DFT results

| Formula | Space group | Case | Method | Calculated band gap [eV] | measured |
|---|---|---|---|---|---|
| rhombohedral CuCr3TiTe8 | R3m | - | HSE06 | 0.00 | - |
| V4WRu | Cmmm | (100) surface, 10.5 Å film | r2SCAN | 0.00 | - |
| orthorhombic Ni2LaAsN | Cmcm | - | PBEsol | 0.00 | band gap 0 eV (metallic, no gap) |
| cubic nickel monoaluminide | P2_13 | - | r2SCAN | 0.00 | NiAl (CsCl structure, Pm-3m): band gap 0 eV (metallic, no gap) |